Computed values

Within HISS, YInHf2O7 in Imma (cell parameters taken from YInIr2O7) is found to have a calculated minimum direct band gap of 3.917 eV.

UO3 in P212121 (+1.8% shear strain between [100] and [010]) was studied in DFT-r2SCAN, where its calculated minimum direct band gap equals 2.305 eV. As measured, unstrained UO3 (P21) has a band gap of 2.17 eV (experimental value quoted from Idriss).

Within DFT-HSE06, Mg2PN3 in Cmc2_1 (+1.2% isotropic strain within the (100) plane) is found to have a calculated minimum direct band gap of 5.803 eV, a reciprocal of the direction-averaged inverse hole effective mass of 1.114 m₀, a ΔE vs. the undeformed cell of 2.821 meV/atom and an average of the two in-plane principal stresses (tension taken as positive) of 3.656 GPa.

Within mBJ, CsRbAg6Te4 in C2/m is found to have a calculated minimum direct band gap of 2.990 eV.